| crystal | symmetry | system | method | atomic volume [Å3/atom] | experimental value |
|---|---|---|---|---|---|
| ordered WNbS0.5Te3.5 | No. 8 | - | rev-vdW-DF2 | 25.2 | - |
| C6 Hf1 Si5 | No. 156 | - | GGA-PBE | 11.4 | - |
| chalcopyrite CuGaSe2 | - | - | revPBE+D3(BJ) | 21.5 | volume 21.76 Å³/atom (293 K, diffraction) |
| Ag1 In1 Se2 | No. 129 | (001) in-plane biaxial strain of +1.5% | PET-OMAD-S (machine-learned potential) | 22.2 | unstrained Ag1 In1 Se2 (I-42d): volume 27.00 Å³/atom (diffraction) |
| InAlP2 | P-4m2 | -1% uniaxial strain along [001] | PBEsol+D3(BJ) | 22.5 | - |
| N3 Sc1 Y2 | No. 164 | - | GGA-PBEsol | 13.3 | - |
| Fe1 Ni1 Pd1 Pt1 | No. 47 | - | SevenNet-0 (machine-learned potential) | 13.5 | - |
| Bi2 Ge2 Te5 | No. 8 | +2.25% uniaxial deformation along [100] | r2SCAN meta-GGA | 33.9 | - |
| wurtzite AlSb | - | - | DFT-LDA | 28.4 | AlSb (F-43m): volume 28.86 Å³/atom (diffraction) |
| Ge2 Ti1 V1 | No. 65 | - | GGA-PBE | 15.4 | - |
| Au4 C3 | No. 166 | under 7.5 GPa pressure | PET-OMat-S (machine-learned potential) | 13.9 | - |
| K6 S4 Zn1 | No. 186 | - | MACE-MPA-0 (machine-learned potential) | 29.5 | - |
| Al4 Ni3 Pt1 | No. 123 | - | r2SCAN meta-GGA | 12.4 | - |
| SnGeO4 | Cmmm | +3% uniaxial strain along [100] | GGA-PBEsol | 11.0 | - |
| C1 O1 V8 | No. 123 | under 6 GPa pressure | DFT-LDA | 11.4 | - |
| Mo1 Re1 S3 Te1 | No. 156 | - | PBE+D3(BJ) | 19.0 | - |
| Ag1 K1 O1 | No. 194 | - | SevenNet-0 (machine-learned potential) | 20.4 | Ag1 K1 O1 (I-4m2): volume 22.20 Å³/atom (diffraction) |
| Al2 O6 Pb1 Sn1 | No. 164 | - | PBE+D3(BJ) | 12.3 | - |
| Ba2 Cu1 Se6 Te1 | No. 87 | under 0.5 GPa pressure | r2SCAN meta-GGA | 28.4 | - |
| C15 ZrW2 | - | (001) in-plane biaxial strain of +0.75% | GGA-PBE | 18.8 | unstrained ZrW2 (Fd-3m): volume 18.40 Å³/atom (diffraction) |
| Si2 Ta1 Zr1 | No. 11 | -0.8% uniaxial deformation along [001] | PET-OMAD-S (machine-learned potential) | 16.0 | - |
| wurtzite Si0.5Ge0.5 | No. 186 | (10-10) in-plane biaxial strain of +2.4% | PW91 | 22.8 | - |
| Mo1 S8 Ta2 Ti1 | No. 25 | (010) in-plane biaxial strain of -0.5% | optB88-vdW | 19.1 | - |
| La2YLuO6 | Pm | - | GGA-PBE | 15.0 | - |